| Formula | Space group | Case | Theory | Calculated smallest valence-to-conduction band gap at the same k-point [eV] | lab value |
|---|---|---|---|---|---|
| (11-20) AlBAs2 surface | R3m | 5.5 Å thick layer | PBE0@PBE | 1.804 | - |
| As2Te3 | C2/m | free-standing 2D crystal, number of layers: 4 | HSE06@PBE | 0.800 | bulk As2Te3 (C2/m): band gap = 1.0 eV (298 K) |
| chloromagnesite (MgCl2) | - | free-standing 2D crystal, 1 monolayer | HSE06@PBE | 7.449 | bulk MgCl2 (R-3m): band gap = 9.2 eV |
| (11-20) CuPt-ordered InGaSb2 surface | - | 11.2 Å thick layer | LDA | 0.479 | bulk Ga0.5In0.5Sb (alloy, F-43m): band gap = 0.34 eV |
| (010) SiGe2N4 surface | P2_1/m | 4.5 Å thick layer | GGA-PBEsol | 0.628 | - |
| La2GeBr2 | R-3m | free-standing 2D crystal, 1 monolayer | rev-vdW-DF2 | 0.467 | - |
| GaAlN2 | R3m | (11-20) surface, 6.3 Å film | HSEsol | 3.360 | - |
| AlCl3 | C2/m | free-standing 2D crystal, number of layers: 3 | PBE0@PBE | 7.546 | - |
| (010) Ge3Sn surface | P2_1/m | film thickness: 8.2 Å, termination: H | GGA-PBEsol | 1.146 | - |
| (100) Ga2AlAsSb2 surface | Imm2 | 4.3 Å thick layer | HSE06@PBE | 1.416 | - |
| BN | P-6m2 | sheet, 4 layers | non-SCC DFTB+LJ (tight binding) | 3.937 | BN (hexagonal (layered), P63/mmc): smallest direct gap = 6.42 eV (film, 300 K, photocurrent excitation spectroscopy) |
| (11-20) Zn3GeO4 surface | R3m | 6.8 Å thick layer | PBEsol+D3(BJ) | 0.943 | - |
| (110) zinc blende AlP surface | - | 11.6 Å thick layer | GGA-PBEsol | 1.643 | bulk AlP (zincblende, F-43m): smallest direct gap = 3.62 eV (300 K, excitonic gap, photoluminescence) |
| AlN | - | - | PBE+D3 | 4.135 | band gap = 6.28 eV (wurtzite, 300 K) |
| RuTe2 | Pa-3 | (001) surface, 12.8 Å film | r²SCAN+rVV10 | 0.532 | - |
| Y3AlN4 | R-3m | - | HSEsol | 2.087 | - |
| (110) GeSiO4 surface | C222_1 | 5.0 Å thick layer | HSE06@PBE | 6.164 | - |
| YSc2N3 | Immm | - | HSE03 | 1.326 | - |
| (010) Al2GeSiO7 surface | Cm | 7.9 Å thick layer | HSE06@PBE | 4.812 | - |
| (11-20) B4 MgSe surface | - | 4.2 Å thick layer | r²SCAN+D3(BJ) | 3.876 | bulk MgSe (zinc blende, F-43m): band gap = 4.05 eV (300 K) |
| (001) Ta3N5 surface | Cmcm | 15.4 Å thick layer | HSE06@PBE | 2.583 | - |
| LiBiO3 | R-3c | (11-20) surface, 10.9 Å film | HSE06@PBE | 1.088 | bulk LiBiO3 (Pccn): optical gap = 1.63 eV (diffuse reflectance) |
| (11-20) Ga2Al2As3Sb surface | R3m | 10.4 Å thick layer | HSE06 | 1.429 | - |
| AlGa2N3 | Fmm2 | free-standing 2D crystal, number of layers: 2 | rVV10 | 1.805 | AlGa2N3 (alloy, P63mc): band gap = 4.09 eV (film, photoluminescence peak) |